NH4In(HPO3)2 (P63mc): theory against experiment

Volume
- measured: 10.60 Å³/atom (293 K, diffraction)
- calculated, r²SCAN+rVV10: 10.48 Å³/atom